With r²SCAN+U, we obtain for monoclinic Mo2P4O15 (space group P2_1) a largest atomic moment of 0.43 μB, a magnetisation of 0.00 T and a lead of parallel spins over the best other order of -2 meV per magnetic atom.
Calculations on ThSiO4 (space group I41/amd) with r²SCAN yield a volume of 13.5 Å³/atom. In the lab, it shows a volume of 13.39 Å³/atom (diffraction).
With r²SCAN+rVV10, we obtain for Ag2Sc3AsTe4 (space group R-3m) a density of 6.29 g/cm³, an energy above competing phases of 22 meV/atom and a cohesive energy of 4.25 eV/atom.
With r²SCAN, for the best-conducting or the mean polarisation, we obtain for hexagonal Mg4Ga2SiB2 (space group P-6m2) an energy of the lowest plasmon for the best-conducting or the mean polarisation of 15.10 eV.
With r²SCAN, we obtain for orthorhombic perovskite CaHfO3 a net moment of 0.00 μB/atom.
With r²SCAN+rVV10, we obtain for the (11-20) facet of rhombohedral In2Al3BiSb4 (space group R3m) a surface energy of 0.59 J/m2.
Calculations on Sn8Ge (space group P1) with HSE yield a calculated least direct gap of 1.10 eV.
With r²SCAN, for the best-conducting or the mean polarisation, we obtain for orthorhombic MgHf2N3 (space group Pnma) an energy of the lowest plasmon for the best-conducting or the mean polarisation of 2.38 eV.
Calculations on orthorhombic MgZnO2 (space group Pmc2_1) with HSE yield a calculated least direct gap of 3.84 eV, a density of 4.26 g/cm³ and an energy above competing phases of 40 meV/atom. Experimentally, MgZnO2 (alloy, P63mc) has a band gap of 4.5 eV (film).
Calculations on orthorhombic Fe2Pd (space group Immm) with r²SCAN yield a shear modulus of 48 GPa and a Young's modulus of 130 GPa.
With HSE06 with spin-orbit coupling where it matters, at 300 K, we obtain for Mg2SeS (space group R-3m) a density-of-states mass of the electrons in HSE06 of 1.66 mₑ.
With HSE, we obtain for trigonal Ca2GeSe3 (space group P-3m1) a calculated band gap of 2.16 eV.